Computed values

- Mg3Zn3SSe5 [P3m1]: PET-OMAD-S (machine-learned potential) volume per atom 23.6 Å3/atom
- TiNbMo2 [Imm2], +0.8% uniaxial strain along [100]: PBE volume per atom 16.5 Å3/atom
- WS3 [Pm-3m]: SevenNet-0 (machine-learned potential) volume per atom 25.3 Å3/atom
- WO2 [P2_1/c]: r2SCAN volume per atom 10.0 Å3/atom [experimental value: volume 11.09 Å³/atom (diffraction)]